Computed values

When a two-dimensional (2D) nanosheet of BiSbSeTe₂ (uniaxially strained by +1.5% along a shortest lattice vector) is calculated with PBE, the E_vac − E_VBM is 5.17 eV.

Experimentally, Tl2CdGeTe4 (I-42m) has a volume of 31.08 Å³/atom (175 K, diffraction). We ran PBEsol on Tl2CdGeTe4 (space group I-42m) and found that its volume per atom is 30.3 Å3/atom.